Ru<sub>2</sub>SbP [Pmn2<sub>1</sub>, No. 31]; r²SCAN; magnetization M: 0.0 μB/atom
Y<sub>3</sub>Sc<sub>2</sub>Al<sub>3</sub>O<sub>12</sub> garnet; r²SCAN; high-frequency dielectric constant ε<sub>∞</sub> (r2SCAN): 3.66
U<sub>2</sub>RuC<sub>2</sub> [I4/mmm, No. 139]; r²SCAN; magnetization M: 0.0 μB/atom
barium hexafluorohafnate (BaHfF<sub>6</sub>) [Fm-3m, No. 225]; HSE; volume per atom: 24 Å3/atom
Li3AuC4 [I4/mmm]; DD-r2SCANH with spin-orbit coupling; lowest direct band-to-band transition energy minus band gap in DD-r2SCANH: 0.00 eV
CuFeF<sub>6</sub> [P2<sub>1</sub>/c, No. 14]; r²SCAN; calculated density: 3.92 g/cm^3; E<sub>hull</sub> (compound itself excluded from the hull): -18 meV atom⁻¹; cohesive energy: 3.89 eV per atom
Ba<sub>3</sub>Mg<sub>4</sub>Ir<sub>4</sub> [I-43m, No. 217]; r²SCAN; volume per atom: 25 Å3/atom
tetragonal CuB5S4 [I-4]; GGA-PBE; calculated density: 3.46 g/cm^3; E<sub>hull</sub> (compound itself excluded from the hull): 178 meV atom⁻¹; cohesive energy: 4.81 eV per atom
LiCaC<sub>2</sub>N [Cm, No. 8]; r²SCAN; calculated density: 2.26 g/cm^3; cohesive energy: 5.29 eV per atom
NaLi<sub>7</sub>F<sub>8</sub> [Fm-3m, No. 225]; HSE; magnetization M: 0.0 μB/atom
stannite copper cadmium germanium selenide; r²SCAN; E<sub>f</sub>: -0.4 eV per atom
Mg3SbN [P63/mmc]; HSE; computed smallest direct band-gap energy E<sub>g</sub>,dir: 0.60 eV [measured: Mg3SbN (Pm-3m): smallest direct gap 1.3 eV (film, 295 K, optical absorption onset)]